Computed values

chalcopyrite AgInSe2 (space group I-42d)
functional: rev-vdW-DF2
cell volume per atom: 28 Å^3/atom
observed: volume 27.27 Å³/atom (diffraction)